{"compound": "Bi12ZrO20", "space_group": "I23", "method": "r2SCAN", "volume [Å³ per atom]": 16}
{"compound": "Ta2MoO8", "space_group": "Cmcm", "method": "r²SCAN+rVV10", "volume [Å³ per atom]": 14}
{"compound": "In2(CN2)3", "space_group": "R-3c", "method": "r2SCAN", "volume [Å³ per atom]": 14}
{"compound": "AgTe", "space_group": "Pmmn", "method": "rev-vdW-DF2", "volume [Å³ per atom]": 25, "experimental value": "AgTe (Pnma): volume 25.74 Å³/atom (diffraction)"}
{"compound": "ZrCu12Sr5Si6Se24", "space_group": "C2", "method": "r²SCANh", "volume [Å³ per atom]": 23}
{"compound": "Mn16Ca7SiAs16", "space_group": "Cm", "method": "r2SCAN", "volume [Å³ per atom]": 21}
{"compound": "Lu6Ge4O17", "space_group": "P2/c", "method": "HSE06", "volume [Å³ per atom]": 14, "experimental value": "volume 13.47 Å³/atom (diffraction)"}
{"compound": "Th3Sc8Cs3S16", "space_group": "R-3m", "method": "PBEsol", "volume [Å³ per atom]": 23}